Si2CO6 (C2)
functional: DFT (LDA)
cell volume per atom: 10.1 Å³/atom

rocksalt sodium hydride, +1% biaxial strain in the (001) plane
functional: DFT (LDA)
cell volume per atom: 13.1 Å³/atom
measured: unstrained NaH (Fm-3m): volume 14.53 Å³/atom (diffraction)

CaCu5-type lanthanum pentanickel
functional: DFT-PBE
cell volume per atom: 14.4 Å³/atom
measured: volume 14.46 Å³/atom (diffraction)

In2Mn2N3Cl3 (P-6m2, hexagonal)
functional: DFT-PBE
cell volume per atom: 17.1 Å³/atom

AlB5As6 (P-6m2, hexagonal)
functional: revPBE+D3(BJ)
cell volume per atom: 18.0 Å³/atom

zirconium molybdenum nitride Zr2MoN3 (P-3m1, trigonal)
functional: WC
cell volume per atom: 11.3 Å³/atom

Ba2ZnN2 (I4/mmm), -2% biaxial strain in the (100) plane
functional: DFT-PBEsol
cell volume per atom: 21.3 Å³/atom
measured: unstrained Ba2ZnN2 (I4/mmm): volume 22.51 Å³/atom (diffraction)

calcium lead fluoride Ca2PbF6 (P-3m1, trigonal), +1% biaxial strain in the (11-20) plane
functional: SevenNet-0 (machine-learned potential)
cell volume per atom: 15.3 Å³/atom

mercury zinc telluride HgZnTe2 (P3m1, trigonal)
functional: Stillinger-Weber (force field)
cell volume per atom: 30.9 Å³/atom

intermetallic Y4Pd4AlBi (P4/m, tetragonal), +3% uniaxial strain along [100]
functional: DFT-PBE
cell volume per atom: 22.6 Å³/atom

strontium calcium titanium oxide SrCaTi2O6 (Cmcm, orthorhombic), +1% biaxial strain in the (001) plane
functional: CHGNet 0.3.0+D3(BJ) (machine-learned potential)
cell volume per atom: 11.7 Å³/atom

tungsten molybdenum oxide W3MoO12 (I4mm, tetragonal), at 6 GPa
functional: DFT-PBEsol
cell volume per atom: 13.5 Å³/atom

cubic strontium difluoride, -0.8% biaxial strain in the (110) plane
functional: MACE-MPA-0 (machine-learned potential)
cell volume per atom: 16.8 Å³/atom
measured: unstrained SrF2 (Fm-3m): volume 16.26 Å³/atom (diffraction)

NbP (I41md)
functional: DFT (LDA)
cell volume per atom: 15.3 Å³/atom

In3B2P2As3 (R3m, rhombohedral)
functional: DFT-PBEsol
cell volume per atom: 21.0 Å³/atom

strontium manganese thallium oxide Sr4Mn2TlO9 (Fmm2, orthorhombic)
functional: PBE+U
cell volume per atom: 14.0 Å³/atom

Gd4Pd4Ga2Si (C2/c)
functional: PBE+U
cell volume per atom: 20.7 Å³/atom

Ge5Si3 (R3m, rhombohedral), -1.5% biaxial strain in the (0001) plane
functional: GFN1-xTB (tight binding)
cell volume per atom: 22.9 Å³/atom

SnSiGe2 (P63mc), -0.8% biaxial strain in the (0001) plane
functional: MACE-MPA-0 (machine-learned potential)
cell volume per atom: 25.3 Å³/atom

cadmium mercury oxide CdHgO2 (P4/mmm, tetragonal), +1.5% uniaxial strain along [100]
functional: DFT-PBE
cell volume per atom: 14.3 Å³/atom
measured: unstrained CdHgO2 (C2/m): volume 15.04 Å³/atom (diffraction)

tantalum titanium molybdenum sulfide Ta2TiMoS8 (Pmm2, orthorhombic), -0.5% biaxial strain in the (010) plane
functional: r2SCAN+D3(BJ)
cell volume per atom: 18.9 Å³/atom

PbF2 (Fm-3m)
functional: DFT (LDA)
cell volume per atom: 16.4 Å³/atom
measured: volume 17.46 Å³/atom (diffraction)

cobalt nickel silicide CoNi2Si6 (I4/mmm, tetragonal)
functional: DFT-PBE
cell volume per atom: 13.1 Å³/atom

CaSrSn2O6 (P4/mmm)
functional: MACE-MPA-0+D3(BJ) (machine-learned potential)
cell volume per atom: 13.4 Å³/atom

InGaAl2N4 (I-4), +1.2% uniaxial strain along [100]
functional: r2SCAN+D3(BJ)-ATM
cell volume per atom: 11.7 Å³/atom

calcium zinc oxide Ca5ZnO6 (P-6m2, hexagonal)
functional: DFT-PBE
cell volume per atom: 15.9 Å³/atom

molybdenum iridium germanide MoIrGe (P4/nmm, tetragonal)
functional: DFT-PBEsol
cell volume per atom: 15.4 Å³/atom

SnGeS3Se (P1)
functional: DFT-PBEsol
cell volume per atom: 26.3 Å³/atom

BiSbSe3 (R3m, rhombohedral)
functional: PBE+D3(BJ)
cell volume per atom: 27.2 Å³/atom

nickel trialuminide (NiAl3) (I4/mmm, tetragonal)
functional: MACE-MPA-0 (machine-learned potential)
cell volume per atom: 13.9 Å³/atom

CdHgS2 (P3m1), -1% uniaxial strain along [0001]
functional: PET-MAD-S 1.6 (machine-learned potential)
cell volume per atom: 25.7 Å³/atom

GeBiSbS4 (I-4m2), at 4 GPa
functional: DFT (LDA)
cell volume per atom: 21.6 Å³/atom